When hexagonal La2O2S in P-3m1 (+1.6% biaxial strain in the (0001) plane) is calculated with MACE-MPA-0 (machine-learned potential), the mean atomic volume is 20.3 Å³ per atom. Measurements on unstrained La2O2S (P-3m1) find a volume of 19.70 Å³/atom (diffraction).
We ran DFT-LDA on MgLiBi in F-43m and found that its mean atomic volume is 21.8 Å³ per atom.
When ZnGeN2 in R-3m, No. 166 is calculated with MACE-MPA-0 (machine-learned potential), the mean atomic volume is 10.1 Å³ per atom. In the lab, ZnGeN2 (Pna21) shows a volume of 11.40 Å³/atom (diffraction).
When HfTaSi in Ima2, No. 46 is calculated with DFT (PBEsol), the mean atomic volume is 16.9 Å³ per atom.
When Cd2STe in P-4m2, No. 115 (+0.75% biaxial strain in the (001) plane) is calculated with Stillinger-Weber (force field), the mean atomic volume is 29.4 Å³ per atom.
When CsCl-type MgHg is calculated with DFT (PBEsol), the mean atomic volume is 20.3 Å³ per atom. Measurements on it find a volume of 20.35 Å³/atom (diffraction).
We ran PET-MAD-S 1.6 (machine-learned potential) on CuAu-ordered GaAlN2 in P-4m2 (-0.5% biaxial strain in the (001) plane) and found that its mean atomic volume is 10.9 Å³ per atom.
When KTaO3 in Pm-3m (+1% biaxial strain in the (001) plane) is calculated with LAK, the mean atomic volume is 13.1 Å³ per atom. As measured, unstrained KTaO3 (Pm-3m) has a volume of 12.69 Å³/atom (298 K, diffraction).
When YPtSb in F-43m, No. 216 is calculated with DFT (PBEsol), the mean atomic volume is 23.2 Å³ per atom. Measurements on YPtSb (F-43m) find a volume of 23.05 Å³/atom (diffraction).
When AuCu3-type ScIn3 in Pm-3m is calculated with DFT (PBEsol), the mean atomic volume is 22.1 Å³ per atom. Measurements on ScIn3 (Pm-3m) find a volume of 22.18 Å³/atom (diffraction).
When VNbCB in R3m, No. 160 is calculated with DFT (PBE), the mean atomic volume is 10.6 Å³ per atom.
We ran DFT (PBEsol) on zinc-blende ZnS (at 12 GPa) and found that its mean atomic volume is 17.1 Å³ per atom. Experimentally, ZnS (F-43m) at ambient pressure has a volume of 19.84 Å³/atom (diffraction).
When rock-salt NbC in Fm-3m (at 10 GPa) is calculated with MEAM (force field), the mean atomic volume is 11.5 Å³ per atom. In the lab, NbC (Fm-3m) at ambient pressure shows a volume of 11.16 Å³/atom (diffraction).
When ZrCoAs in F-43m is calculated with PET-OMAD-S (machine-learned potential), the mean atomic volume is 16.1 Å³ per atom.
When WC-type NbN is calculated with DFT (PBE), the mean atomic volume is 11.0 Å³ per atom. Experiment gives it a volume of 10.44 Å³/atom (diffraction).
We ran DFT (PBEsol) on wurtzite BP and found that its mean atomic volume is 11.5 Å³ per atom. In experiments on BP (F-43m), the volume is 11.77 Å³/atom (diffraction).
When vacancy-ordered double perovskite Cs2TiCl6 (+1.6% biaxial strain in the (001) plane) is calculated with DFT (PBE), the mean atomic volume is 34.0 Å³ per atom. Experiment gives unstrained Cs2TiCl6 (Fm-3m) a volume of 29.64 Å³/atom (diffraction).
When TiMoC in P3m1 is calculated with PET-OMat-S (machine-learned potential), the mean atomic volume is 12.7 Å³ per atom.
We ran PET-OMAD-S (machine-learned potential) on TaAg3 in Pm-3m, No. 221 and found that its mean atomic volume is 17.0 Å³ per atom.
We ran PET-OMat-S (machine-learned potential) on rock-salt SrTe in Fm-3m (+0.8% biaxial strain in the (001) plane) and found that its mean atomic volume is 38.5 Å³ per atom.
When rock-salt CdS is calculated with DFT (PBE), the mean atomic volume is 20.7 Å³ per atom. Experimentally, CdS (F-43m) has a volume of 24.81 Å³/atom (diffraction).
We ran r2SCAN meta-GGA on BeHgZnTe3 in P3m1, No. 156 and found that its mean atomic volume is 28.7 Å³ per atom.
When YLi2B2C in I4/mmm, No. 139 is calculated with PET-OMat-S (machine-learned potential), the mean atomic volume is 12.8 Å³ per atom.
When wurtzite AlN in P63mc is calculated with PBEsol+D3(BJ), the mean atomic volume is 10.4 Å³ per atom. Experiment gives it a volume of 10.43 Å³/atom (diffraction).